Simulation summary

| crystal | symmetry | system | functional | remark | result | measured |
|---|---|---|---|---|---|---|
| La₄Pd₂Sn₅ | C2/m | point defect Ca_La (15-fold site), substituted fraction x = 1/12 | PBEsol | - | DOS near EF (about ±0.4 eV) 0.538 states/eV per atom | - |
| Ba₂Zn₄InGe₃ | P4̄m2 | neutral point defect Nᵢ, 30 atoms per supercell | HSE06 | - | DOS near EF (about ±0.4 eV) 0.262 states/eV per atom | - |
| Rb₂CdSnTe₄ | I4̄2m | - | PET-OMAD-S (machine-learned potential) | - | cell volume per atom 35.2 A^3/atom | - |
| rutile SnO₂ | - | point defect Pt_Sn, substituted fraction x = 1/8 | PBEsol | doubtful: two programs disagree under PBEsol | calculated largest gap near EF 0.611 eV; calculated energy gap between occupied and unoccupied states 0.611 eV | undoped SnO2 (rutile, P42/mnm): band gap 3.8 eV (powder, UV-vis-NIR diffuse reflectance) |
| Ta₄NbMo₅ | P4/mmm | (110) slab, 4.5 Å thick film | r²SCAN+D3(BJ)-ATM+SOC | doubtful: it includes the strain energy of another functional's geometry | surface energy per unit area 3.17 J m-2 | - |
| MgCuVO₄ | Cmcm | point defect Ge_V, substituted fraction x = 1/6 | r²SCAN-L | - | net spin magnetization integrated over the cell 1 μ_B; largest atomic spin magnetic moment 0.215 μ_B | - |
| Zn₂SSe | Pmc2₁ | neutral point defect V_Zn (site 1 of 4), 32 atoms per supercell | r2SCAN | doubtful: the moment doesn't fit the electron count, so bands are partly filled on this k-mesh | net spin magnetization integrated over the cell 1.602 μ_B; largest atomic spin magnetic moment 0.257 μ_B | - |
| CsPSSe₂ | Immm | (110) slab, 22.7 Å thick film | r2SCAN | - | calculated E_gap 1.71 eV | - |
| Nb2WSi2 | P4/mbm | - | LDA | - | DOS near EF (about ±0.4 eV) 0.583 states/eV per atom | - |
| LiFePb₂O₆ | R3 | - | MS-B86bl | doubtful: the cell isn't fully relaxed | E_f -1.02 eV per atom | - |
| Ba₂Au₃Si | Pmm2 | point defect Ga_Au (next to 2 Si), substituted fraction x = 1/12 | r²SCAN+rVV10+SOC | - | DOS near EF (about ±0.4 eV) 0.495 states/eV per atom | - |
| Cu₂ZrF₈ | I422 | - | HSE06 | - | net magnetization 0.18 μB per atom | - |
| TiV6Mn2 | C2/m | (100) surface, 13.2 Å film | PBEsol | - | surface energy per unit area 3.38 J m-2 | - |
| YTi₂Ga₂ | I4/mmm | - | r2SCAN | - | net magnetization 0.44 μB per atom | - |
| PtCuAl₄ | C2/m | (100) slab, 6.7 Å thick film | PBEsol | - | DOS near EF (about ±0.2 eV) 0.621 states/eV per atom | - |
| 3C-SiC | F-43m | Li substituting for Si, 1 in 27 | r²SCAN+D3(BJ) | - | net spin magnetization integrated over the cell 3 μ_B; largest atomic spin magnetic moment 0.370 μ_B | - |